DFT results

Q: What does r2SCAN+U give for copper(II) tungstate [C2/c]?
A: The ΔH_f is -1.64 eV/atom.
In experiments on CuWO4 (P-1), the formation enthalpy is -1105 kJ/mol (298 K).

Task: estimate the r2SCAN+U result for cotunnite-type MnF2 [Pnma].
Answer: G 29 GPa and Young's modulus of elasticity 79 GPa
In experiments on MnF2 (P42/mnm), the shear modulus is 30 GPa (single crystal, Voigt-Reuss-Hill average of measured single-crystal constants).

Q: What does r2SCAN+rVV10 give for Zr2Se5 [P21/m]?
A: The mean atomic volume is 23.7 Å3/atom.

Q: What does r2SCAN+rVV10 give for indium bismuthide [F-43m]?
A: The magnetic moment is 0.00 μB/atom.

Task: estimate the DFT-r2SCAN result for the (221) surface of Fe7Si [Pm-3].
Answer: surface energy 2.17 J/m2

Task: estimate the DFT-r2SCAN result for BaRe4O12 [Im-3m].
Answer: bulk modulus K 247 GPa

Task: estimate the r2SCAN+U+rVV10 result for NiRuCl6 [P-31c].
Answer: crystallographic density D_x 3.49 g/cm3 and decomposition energy (negative if stable) 1 meV/atom

Task: estimate the DFT-r2SCAN result for Sr3La2As4 [C2/m].
Answer: crystallographic density D_x 4.80 g/cm3, decomposition energy (negative if stable) 41 meV/atom, atomization energy per atom 4.28 eV/atom and total DOS at the Fermi energy 0.03 per eV per atom